## Pb8Se3Te2S3 [P2/m]
LAK results
directionally averaged hole effective mass (harmonic mean): 0.169 mₑ
50th-percentile optical transition energy: 2.978 eV

## Pd2Pt2Co [I4/mmm]
PBEsol+DMFT results
maximum dynamically screened moment of a d shell in the paramagnetic state: 1.496 μ_B
highest instantaneous on-site magnetic moment of the d electrons: 1.897 μ_B
mass enhancement factor: 2.239

## ZnCdHg2Te4 [P-42m]
r2SCAN results
calculated density: 6.731 g/cm3
mean NN distance: 2.733 angstrom
lattice parameter a: 6.460 angstrom
unit-cell edge length c: 6.440 angstrom
mean Hg–neighbor distance (4 nearest neighbors): 2.842 angstrom
mean Cd–neighbor distance (4 nearest neighbors): 2.832 angstrom

## CuPd8Ge2 [Immm], (001) facet, 17.2 Å thick film
r2SCAN results
surface energy per unit area: 1.48 J m-2

## Ta2CN [Cmc2_1]
PET-OMAD-S (machine-learned potential) results
V/N: 10.9 Å^3/atom

## MnNi2Zn [I4/mmm], (100) surface, 3.7 Å film
HSE12s results
remark: doubtful
WF: 3.97 eV

## MoMnFeAl [F-43m], (110) surface, 8.2 Å film
rMS-RPBEl results
average DOS within approximately ±0.2 eV of the Fermi level: 0.470 states/eV per atom
DOS spin polarization near EF: -67.06 %
maximum spin magnetic moment on a single atom: 3.181 μ_B

## PtY2 [Pnma], (001) facet, 8.7 Å thick film
r²SCAN+D3(BJ)-ATM results
average DOS within approximately ±0.4 eV of the Fermi level: 0.929 states/eV per atom

## Ga2In6TeSe7 [Cm], 2D form, N = 2 layers
HSE06+D3 results
calculated energy gap: 1.81 eV

## Mg2BaAs2 [I4/mmm], (100) facet, 17.2 Å thick film
r2SCAN results
surface energy per unit area: 0.96 J m-2

## Al6GaP2As5 [R3m]
r²SCANh results
calculated largest energy gap near the Fermi level: 2.107 eV
calculated energy of the lowest unoccupied state relative to the highest occupied state: 2.107 eV

## Ga3MnLa3Ge2 [P-62m], (10-10) facet, 6.2 Å thick film
PBEsol results
remark: not the ground state
average DOS within approximately ±0.2 eV of the Fermi level: 0.765 states/eV per atom
DOS spin polarization near EF: -41.98 %
maximum spin magnetic moment on a single atom: 2.828 μ_B

## MnMo6Te6 [C2/m], point defect O_{i}^0, 26-site supercell
r²SCAN+rVV10 results
remark: not the ground state
greatest distance moved by any host atom: 0.469 angstrom

## Lu2SiO5 [P21/c], S substituting for O (site 2 of 5), 1 in 20
vdW-DF results
calculated largest energy gap near the Fermi level: 4.413 eV
calculated energy of the lowest unoccupied state relative to the highest occupied state: 4.413 eV
measured: undoped Lu2SiO5 (C2/c): optical gap 6.6 eV (8 K)

## CoRu5MoW [Amm2], point defect Ga_{Co}, 1 out of 4
BEEF-vdW results
average DOS within approximately ±0.4 eV of the Fermi level: 0.856 states/eV per atom

## TeSe5 [C2]
r2SCAN results
remark: doubtful: it includes the strain energy of another functional's geometry
E_f: 0.05 eV atom⁻¹